First-principles data

compound  space group  case  method  remark  result  observed
TiMo3S6Te2  P3m1  -  HSE06+D3(BJ)  -  density of states within about 0.4 eV of the Fermi level 0.131 states/eV per atom  -
Ge4Si5C3  #156  -  DFT-PBEsol  -  density of states within about 0.4 eV of the Fermi level 0.161 states/eV per atom  -
TaCo6Ti5  Cmmm  -  DFT-PBEsol  -  density of states within about 0.4 eV of the Fermi level 1.182 states/eV per atom; spin polarisation near the Fermi level 9.98 %; largest spin moment on one atom 0.837 μB  -
ordered Ag4Al1.5Ga1.5  #6  Pm configuration, 29% heteroatomic pairs  DFT-PBEsol  -  density of states within about 0.4 eV of the Fermi level 0.284 states/eV per atom; energy relative to the Pm order with 67% unlike pairs -2.935 meV/atom  -
CoMnP2  #123  6 GPa  DFT (LDA)  -  density of states within about 0.4 eV of the Fermi level 0.804 states/eV per atom  -
Ni2Fe5Mn  #139  -  WC  -  density of states within about 0.4 eV of the Fermi level 1.175 states/eV per atom; spin polarisation near the Fermi level -34.86 %; largest spin moment on one atom 2.675 μB  -
Ru6TaHf2Sc3  #65  -  DFT-r2SCAN  -  density of states within about 0.4 eV of the Fermi level 0.333 states/eV per atom; shear modulus (Hill average) 98.74 GPa; Young's modulus (Hill average) 252.2 GPa; Poisson's ratio (Hill average) 0.277; longitudinal speed of sound in a polycrystal 5.445 km/s; transverse speed of sound in a polycrystal 3.023 km/s  -
GeSi10C5  P3m1  at 8 GPa  DFT-r2SCAN  -  density of states within about 0.4 eV of the Fermi level 0.229 states/eV per atom  -
LaSrO4  #8  -  DFT-HSE06  -  density of states within about 0.4 eV of the Fermi level 0.720 states/eV per atom  -
SbS3  P-1  on the lattice of VS3  r²SCAN+rVV10  -  density of states within about 0.4 eV of the Fermi level 0.280 states/eV per atom  -
SnMo2TiS8  #10  4 GPa  r²SCAN+rVV10  -  density of states within about 0.4 eV of the Fermi level 0.303 states/eV per atom  -
L12 Pd3Pu  -  -  DFT-r2SCAN  not the ground state  density of states within about 0.4 eV of the Fermi level 1.087 states/eV per atom; largest spin moment on one atom 4.621 μB  ordered moment 0.8 μB (for Pu, neutron diffraction)
PdAu4FeSb  #123  -  DFT-HSE06  not the ground state  density of states within about 0.4 eV of the Fermi level 0.323 states/eV per atom; largest spin moment on one atom 3.574 μB  -
TaNbCo4  P63mc  no spin  BEEF-vdW  -  density of states within about 0.4 eV of the Fermi level 1.556 states/eV per atom; energy relative to the ferromagnetic start 8.55 meV per Co atom  -
Cu4PbCaO6  #25  -  WC  -  density of states within about 0.4 eV of the Fermi level 0.331 states/eV per atom  -
vanadium(II) oxide (VO)  #166  starting from the R-3m structure  DFT-r2SCAN  -  density of states within about 0.4 eV of the Fermi level 0.643 states/eV per atom  -